Within r2SCAN, Ba at the Rb position (Ba_Rb) in VRb2F4 (I4/mmm, no. 139) (1 out of 8) is found to have a unit-cell edge length a of 4.191 angstrom, a c lattice constant of 14.07 angstrom, an average nearest-neighbor distance at the 9-coordinate dopant site of 2.779 angstrom and an atomic volume change ΔΩ/Ω_0 of 3.326 %. S at the Se position (S_Se) (next to 1 Mo and 2 Ti) in a sheet of MoZrTi2Se8 (1 out of 16) was studied in r2SCAN, where its unit-cell edge length a equals 6.206 angstrom, its b equals 7.184 angstrom, its height difference Δz between the highest and lowest atoms equals 3.175 angstrom, its average nearest-neighbor distance at the 3-coordinate dopant site equals 2.426 angstrom and its relative variation of the area per atom equals -0.532 %. Co at the Pd position (Co_Pd) in ZnPdSr6 (P-31c, no. 163) (1 out of 4) was studied in r2SCAN, where its unit-cell edge length a equals 7.576 angstrom, its c lattice constant equals 14.54 angstrom, its average nearest-neighbor distance at the 6-coordinate dopant site equals 2.928 angstrom and its atomic volume change ΔΩ/Ω_0 equals -1.037 %. Within r2SCAN, ordered Bi2Se0.5S0.5 (P-3m1, no. 164) is found to have a unit-cell edge length a of 4.193 angstrom and a c lattice constant of 24.25 angstrom. Within r2SCAN, Al4CuRu (I4/mmm, no. 139) is found to have a unit-cell edge length a of 6.032 angstrom and a c lattice constant of 5.409 angstrom. N substituting for S (site 1 of 2) in Zn3S2Se (P3m1) (12.5% N) was studied in PBEsol, where its unit-cell edge length a equals 3.783 angstrom, its c lattice constant equals 9.401 angstrom, its average nearest-neighbor distance at the 4-coordinate dopant site equals 1.955 angstrom and its atomic volume change ΔΩ/Ω_0 equals -4.282 %. Within HSE06, Ge at the Si position (Ge_Si) in Lu2Si2O7 (C2/m, no. 12) (1 out of 8) is found to have a unit-cell edge length a of 6.776 angstrom, a b of 8.893 angstrom, a c lattice constant of 4.761 angstrom, an average nearest-neighbor distance at the 4-coordinate dopant site of 1.734 angstrom and an atomic volume change ΔΩ/Ω_0 of 1.008 %. Within HSE06, S at the Cl position (S_Cl) (site 1 of 2) in ordered RbCl0.75Br0.25 (I4/mmm, no. 139) (1 out of 15) is found to have a unit-cell edge length a of 6.761 angstrom, a c lattice constant of 13.49 angstrom, an average nearest-neighbor distance at the 6-coordinate dopant site of 3.396 angstrom and an atomic volume change ΔΩ/Ω_0 of 0.467 %. Zn substituting for Pt in Ti2Pt2Pd (P4/mbm) (1 in 12) was studied in r2SCAN, where its unit-cell edge length a equals 7.268 angstrom, its c lattice constant equals 3.024 angstrom, its average nearest-neighbor distance at the 11-coordinate dopant site equals 2.717 angstrom and its atomic volume change ΔΩ/Ω_0 equals -0.130 %. CuRh3 (P-6m2, no. 187) was studied in r2SCAN, where its unit-cell edge length a equals 2.675 angstrom, its c lattice constant equals 8.610 angstrom, its density ρ equals 11.59 g/cm³, its mean distance to the closest neighbouring atom equals 2.636 angstrom and its shortest interatomic distance d_min equals 2.624 angstrom. Within r2SCAN, Ga4In4As3Sb5 (P1, no. 1) is found to have a unit-cell edge length a of 6.200 angstrom, a b of 8.721 angstrom and a c lattice constant of 9.746 angstrom. Within HSE06, Zn2SiO4 phase II is found to have a unit-cell edge length a of 7.047 angstrom and a c lattice constant of 6.482 angstrom. As measured, it has a = 7.007, c = 6.464 Å (diffraction structure refinement). Sc at the Ti position (Sc_Ti) in ordered Hf0.75Ti0.25Al2 (R3m, no. 160) (1 out of 4) was studied in r2SCAN, where its unit-cell edge length a equals 5.237 angstrom, its c lattice constant equals 25.65 angstrom, its average nearest-neighbor distance at the 16-coordinate dopant site equals 3.119 angstrom and its atomic volume change ΔΩ/Ω_0 equals 0.694 %. Within r2SCAN, Fe substituting for Hf (6-fold site) in Hf3Si2 (P4/mbm) (1 in 18) is found to have a unit-cell edge length a of 6.981 angstrom, a c lattice constant of 3.633 angstrom, an average nearest-neighbor distance at the 6-coordinate dopant site of 2.694 angstrom and an atomic volume change ΔΩ/Ω_0 of -1.284 %. MoW2Ta (P4mm, no. 99) was studied in r2SCAN, where its unit-cell edge length a equals 3.190 angstrom, its c lattice constant equals 6.397 angstrom, its density ρ equals 16.45 g/cm³, its mean distance to the closest neighbouring atom equals 2.753 angstrom and its shortest interatomic distance d_min equals 2.744 angstrom. In3Ga5Sb8 (Pmm2) was studied in r2SCAN, where its unit-cell edge length a equals 4.448 angstrom, its b equals 8.902 angstrom and its c lattice constant equals 12.60 angstrom.